Calculated properties

r²SCAN+rVV10 predicts that BPSe2S2 (P1, No. 1) has a V/N of 20.6 Å3/atom. r²SCAN predicts that Pb2CdTeO6 (P21/c, No. 14) has a V/N of 14.2 Å3/atom. r²SCAN+rVV10 gives BaSrCu2 (P63mc, No. 186) a V/N of 32.6 Å3/atom. r²SCAN predicts that potassium orthomolybdate (P21/c, No. 14) has a V/N of 18.3 Å3/atom. When K2MoO4 (C2/m) is measured, the volume is 18.21 Å³/atom (diffraction). r²SCAN predicts that bcc gold (NM calculation) has a V/N of 17.6 Å3/atom. Measurements on Au (Fm-3m) find a volume of 16.96 Å³/atom (diffraction). r²SCAN gives Li2CaMgF6 (I41/acd, No. 142) a V/N of 11.3 Å3/atom. r²SCAN gives Ag3NbS4 (P-43m, No. 215) a V/N of 23.5 Å3/atom. r²SCAN predicts that La3S4 (I-43d, No. 220) has a V/N of 24.0 Å3/atom. As measured, La3S4 (I-43d) has a volume of 23.52 Å³/atom (diffraction). r²SCAN+rVV10 predicts that LiTa2S4 (P-3m1) has a V/N of 17.2 Å3/atom. r²SCAN gives Dy2NiSi2 (Immm, No. 71) a V/N of 18.8 Å3/atom. r²SCAN predicts that Na2TiTeO6 (R3, No. 146) has a V/N of 12.4 Å3/atom. r²SCAN gives YCr4Al8 (I4/mmm, No. 139) a V/N of 16.2 Å3/atom.